Mg2HgCdSe4 (I-42m)
functional: hybrid DFT (HSE06)
calculated smallest direct band-gap energy E_g,dir: 1.98 eV

orthorhombic ordered Hg0.5Cd0.5As2 (F222, no. 22)
functional: r2SCANh
calculated smallest direct band-gap energy E_g,dir: 1.09 eV
crystallographic density D_x: 6.66 g/cc
formation energy with respect to competing phases: 16 meV per atom

CdInTeI (R3m)
functional: hybrid DFT (HSE06)
calculated smallest direct band-gap energy E_g,dir: 1.77 eV
calculated band gap in the presence of spin-orbit coupling: 1.22 eV

orthorhombic In4S3 (Pnnm, no. 58)
functional: hybrid DFT (HSE06)
calculated smallest direct band-gap energy E_g,dir: 1.26 eV
crystallographic density D_x: 4.99 g/cc
formation energy with respect to competing phases: 36 meV per atom

orthorhombic LaTiS3 (Pnma, no. 62)
functional: hybrid DFT (HSE06)
calculated smallest direct band-gap energy E_g,dir: 1.25 eV

orthorhombic CsCuAuVTe4 (Pna2_1, no. 33)
functional: r2SCAN+rVV10
calculated smallest direct band-gap energy E_g,dir: 0.78 eV

orthorhombic KTaWSi4N8 (Pmc2_1, no. 26)
functional: hybrid DFT (HSE06)
calculated smallest direct band-gap energy E_g,dir: 0.92 eV

monoclinic Ag4AsSe4Cl (P2_1, no. 4)
functional: hybrid DFT (HSE06)
calculated smallest direct band-gap energy E_g,dir: 1.40 eV
calculated band gap in the presence of spin-orbit coupling: 1.36 eV

orthorhombic ZrSnO4 (Cmmm, no. 65)
functional: hybrid DFT (HSE06)
calculated smallest direct band-gap energy E_g,dir: 3.96 eV
calculated band gap in the presence of spin-orbit coupling: 3.96 eV
crystallographic density D_x: 6.10 g/cc
formation energy with respect to competing phases: 35 meV per atom

cubic MgO2 (magnesium dioxide) (Pa-3, no. 205)
functional: hybrid DFT (HSE06)
calculated smallest direct band-gap energy E_g,dir: 6.48 eV
experiment: MgO2 (Pa-3): optical gap 4.41 eV (nanostructure, UV-Vis absorption)

BaLaY3Si3O13 (P-1)
functional: hybrid DFT (HSE06)
calculated smallest direct band-gap energy E_g,dir: 6.52 eV
calculated band gap in the presence of spin-orbit coupling: 6.52 eV

trigonal Ga2AlN3 (P3m1, no. 156)
functional: hybrid DFT (HSE06)
calculated smallest direct band-gap energy E_g,dir: 3.48 eV
experiment: Ga2AlN3 (alloy, P63mc): band gap 4.09 eV (film, photoluminescence peak)

cubic HfIrBeGa (F-43m, no. 216)
functional: hybrid DFT (HSE06)
calculated smallest direct band-gap energy E_g,dir: 1.12 eV
crystallographic density D_x: 12.76 g/cc

SnTe3O8 (Ia-3)
functional: HSEsol
calculated smallest direct band-gap energy E_g,dir: 4.85 eV
crystallographic density D_x: 6.08 g/cc
formation energy with respect to competing phases: -14 meV per atom
experiment: density 6.02 g/cm³ (cubic, calculated from lattice parameter, X-ray density)

cubic GeBr2Cl2 (F-43m, no. 216)
functional: hybrid DFT (HSE06)
calculated smallest direct band-gap energy E_g,dir: 3.54 eV
calculated band gap in the presence of spin-orbit coupling: 3.44 eV

orthorhombic Na4Li2WNiAs4 (I222, no. 23)
functional: hybrid DFT (HSE06)
calculated smallest direct band-gap energy E_g,dir: 1.07 eV

tetragonal HfTa2TeO10 (I-4m2, no. 119)
functional: hybrid DFT (HSE06)
calculated smallest direct band-gap energy E_g,dir: 2.75 eV
crystallographic density D_x: 7.19 g/cc
formation energy with respect to competing phases: 50 meV per atom

wurtzite MnO (P63mc)
functional: hybrid DFT (HSE06)
calculated smallest direct band-gap energy E_g,dir: 1.99 eV

orthorhombic Bi2O3 (bismuth sesquioxide) (Pccn, no. 56)
functional: hybrid DFT (HSE06)
calculated smallest direct band-gap energy E_g,dir: 3.19 eV
crystallographic density D_x: 8.06 g/cc
formation energy with respect to competing phases: -47 meV per atom
experiment: Bi2O3 (α, P21/c): density 9.4 g/cm³ (X-ray density); Bi2O3 (β, tetragonal, P-421c): band gap 2.58 eV

delafossite copper scandium oxide (R-3m, no. 166)
functional: hybrid DFT (HSE06)
calculated smallest direct band-gap energy E_g,dir: 3.64 eV
experiment: optical gap 3.88 eV (3-layer polytype, powder, UV-vis absorption spectra)

orthorhombic silver sulfocyanide
functional: hybrid DFT (HSE06)
calculated smallest direct band-gap energy E_g,dir: 3.55 eV

tetragonal TlGaTe2 (thallium gallium ditelluride) (I4/mcm, no. 140)
functional: hybrid DFT (HSE06)
calculated smallest direct band-gap energy E_g,dir: 0.90 eV
calculated band gap in the presence of spin-orbit coupling: 0.70 eV
experiment: band gap 0.84 eV (thermal gap from electrical transport)

Pb4TiGe3O12 (R3m)
functional: hybrid DFT (HSE06)
calculated smallest direct band-gap energy E_g,dir: 2.47 eV

tetragonal Be3Sn2P4Se (I-4m2, no. 119)
functional: DFT (r2SCAN)
calculated smallest direct band-gap energy E_g,dir: 1.72 eV